Computed values

r2SCAN+rVV10 run on Na2Ba3HgPo2Te2 (P4/nmm) finished: volume per atom = 38.3 Å3/atom
r2SCAN, without spin-orbit coupling, over all directions run on Mg7Zn3O10 (Pmmn) finished: average electron effective mass = 0.51 mₑ
r2SCAN meta-GGA run on TiFe3Co2N (P4/mmm), dilute Cu solute finished: Cu solution energy E_sol = 0.42 eV, Cu solution enthalpy at saturation = 0.42 eV, misfit volume of Cu = -0.3 Å3, enthalpy of solution at saturation relative to that from the pure element = 0.00 eV
HSE06 hybrid DFT run on Gd2Th2UO10 (Immm) finished: calculated minimum direct band gap = 3.04 eV
r2SCAN+U run on BiFeO3 (Pcca) finished: compression modulus = 80 GPa; vs observed: BiFeO3 (R3c): bulk modulus = 100 GPa (powder, synchrotron XRD in a diamond anvil cell at room temperature)
r2SCAN meta-GGA run on FeCoSi2 (P2_1/m) finished: volumetric mass density = 6.07 g/cc, decomposition energy (negative if stable) = 105 meV atom⁻¹, E_coh per atom = 4.97 eV/atom, total density of states (TDOS) at EF = 0.30 per eV per atom
r2SCAN meta-GGA run on CrOCl (Pmmn) finished: volume per atom = 16.5 Å3/atom
r2SCAN+rVV10 run on Ba6BiAl(BO3)6 (P-3m1) finished: compression modulus = 94 GPa